First-principles data

At the r²SCAN level, BaHg5 intermetallic [P6/mmm] shows a formation energy of -0.37 eV per atom.

At the r²SCAN level, MoSi2 [Pnma] shows a volume of 14.1 Å³ per atom. Experimentally, MoSi2 (I4/mmm) has a volume of 13.42 Å³/atom (diffraction).

According to r²SCAN, ScCu7As [P4/nmm] (spin-orbit: if heavy) has a phonon-limited resistivity at 300 K along the best direction in r2SCAN, with any correction for spin-orbit coupling of 9.38 μΩ cm, a ratio of the highest to the lowest resistivity by direction in r2SCAN, with any correction for spin-orbit coupling of 2.71, a phonon-limited resistivity at 77 K by Ziman's formula in r2SCAN, with any correction for spin-orbit coupling of 1.75 μΩ cm, a rise of the phonon-limited resistivity with temperature at 300 K in r2SCAN, with any correction for spin-orbit coupling of 0.366 % per K, a Drude lifetime of the electrons at 300 K in r2SCAN, with any correction for spin-orbit coupling of 17.8 fs and a plasma energy in r2SCAN, with any correction for spin-orbit coupling of 4.81 eV.

At the r²SCAN level, Pd3S [Cmcm] shows a volume of 15.8 Å³ per atom.

According to r2SCANh, Bi2Ti2O7 [P41] has a calculated band gap of 3.76 eV. Experiment gives Bi2Ti2O7 (pyrochlore, Fd-3m) a band gap of 2.8 eV (approximate).

At the r²SCAN level, barium tungsten oxide-II shows a formation energy of -2.84 eV per atom. Experimentally, BaWO4 (I41/a) has a formation enthalpy of -407 kcal/mol (298 K).

At the r2SCAN with spin-orbit coupling, by independent particles and with the shift to HSE06's gap, at 800 nm level, Zn10Si9As12P4Te4 [I-4] (gap: HSE06, wavelength: 800, thickness: 500) shows a refractive index at 800 nm, if that lies below the direct gap with spin-orbit coupling of 3.40 and a birefringence at 800 nm, if that lies below the direct gap with spin-orbit coupling of 0.022.

At the r²SCAN level, La6Co2Ga [Immm] (remark: the magnetic order is undecided) shows a largest atomic moment of 0.86 μB, a magnetisation of 0.00 T, a size of the spin polarisation at Fermi level of 0.00 % and a lead of parallel spins over the best other order of -3 meV per magnetic atom.

At the first-order quasi-harmonic phonons in HSE06 (with r2SCAN's k-mesh correction) level, GaSiPN4 [I212121] shows a volume at 300 K with vibrations by HSE06 of 9.97 Å³ per atom, a share of the positive part of the expansion at 300 K that modes with a negative Grüneisen parameter cancel, by HSE06 of 3 %, a thermal expansion along a at 300 K by HSE06 of 2.0 10⁻⁶/K, a thermal expansion along b at 300 K by HSE06 of 2.1 10⁻⁶/K, a thermal expansion along c at 300 K by HSE06 of 1.6 10⁻⁶/K and a lowest thermal expansion in any direction at 300 K by HSE06 of 1.6 10⁻⁶/K.

According to r²SCAN, Dy2Ni2Pb intermetallic [P4/mbm] has a resistivity at 300 K of 27.2 μΩ cm.

According to HSE06, half-Heusler ScPdBi has a calculated least direct gap of 0.58 eV.

According to G0W0@r2SCAN, KBa2SrTi2Ta2O12 [P-4m2] has a narrowing of the bands at the Fermi level by G0W0 from r2SCAN of 9 %, an occupied bandwidth by G0W0 from r2SCAN of 0.33 eV and a quasiparticle weight Z at the Fermi level by G0W0 from r2SCAN of 0.55.

According to an optimally tuned hybrid (PBE-based), PdIBr [I-4] has a tuned share of exact exchange at short range of 35.3 % and a spread of the Wannier function that it's tuned on of 2.38 Å².

According to r²SCAN, Ti2GeSi3(101) [C2221] has a work function of 4.30 eV.

According to r2SCAN+U, the (0001) surface plane of thallium nickel manganese oxide (Tl2NiMnO6) [R3] (remark: may be polar) has a surface energy of 1.16 J/m².

At the r2SCAN+rVV10 level, thallium indium tin telluride (Tl2In10Sn3Te19) [C2] shows a volume of 35.9 Å³ per atom.